| Crystal | Space group | System | Theory | Remark | Ionization energy [eV] | experiment |
|---|---|---|---|---|---|---|
| B1 PbTe | - | (001) slab, slab thickness = 16.1 Å | PW91 | - | 4.55 | PbTe (Fm-3m): ionisation energy = 5 eV (sum of gap and electron affinity) |
| trigonal ordered In0.5Ga0.5P | P3m1 | (11-20) slab, slab thickness = 8.0 Å | HSE06@PBE | - | 5.82 | - |
| YScInN3 | - | (110)-oriented film, thickness ≈ 10 Å, La substituted for the outermost Y | HSE06 hybrid DFT | - | 3.43 | - |
| Mg2STe | P3m1 | (11-20) surface, 4.3 Å film | DFT (PBEsol) | - | 5.78 | - |
| rhombohedral Sb2SeTe2 | R3m | 2D sheet, number of layers: 2 | DFT-LDA | doubtful | 5.42 | - |
| vacancy-ordered double perovskite Cs2SnBr6 | Fm-3m | (111) slab, slab thickness = 12.5 Å | r2SCAN meta-GGA | - | 6.56 | - |
| CsCl | - | (110)-oriented film, thickness ≈ 14 Å, Br substituted for the outermost Cl | PBE0+D3(BJ)-ATM | - | 6.38 | - |
| hexagonal K3P | P63/mmc | (0001) slab, slab thickness = 19.4 Å | PBE0@PBE | - | 2.93 | - |
| tetragonal LiMnAsO4 | I-4 | (100) slab, slab thickness = 7.5 Å | DFT (PBE) | - | 6.02 | - |
| tetragonal AuPS4 | I-4 | (100) slab, slab thickness = 9.8 Å | vdW-DF-cx | - | 5.95 | - |
| MgSn2GeO4 | Pm | sheet, 1 layer | DFT-LDA | doubtful | 4.82 | - |
| beta-GaTe | - | 2D sheet, number of layers: 2 | PBE+D3(BJ) | - | 4.89 | GaTe (C2/m): ionisation energy = 4.95 eV |
| 3R-MoSe2 | - | 2D sheet, number of layers: 3 | rev-vdW-DF2 | doubtful | 4.99 | - |
| 4H-SnS2 | P63mc | 2D sheet, number of layers: 2 | HSE06@PBE | - | 7.27 | SnS2 (P-3m1): ionisation energy = 6.44 eV (single crystal, 300 K, slight surface contamination, possible band bending, XPS) |
| rutile TiO2 | P42/mnm | (001) slab, slab thickness = 5.9 Å | DFT (PBEsol) | - | 6.86 | ionisation energy = 7.57 eV (single crystal, (001) face, UPS work function plus XPS valence-band edge) |
| trigonal Mg2CdZnS4 | P3m1 | (11-20) slab, slab thickness = 10.1 Å | DFT (PBE) | - | 6.18 | - |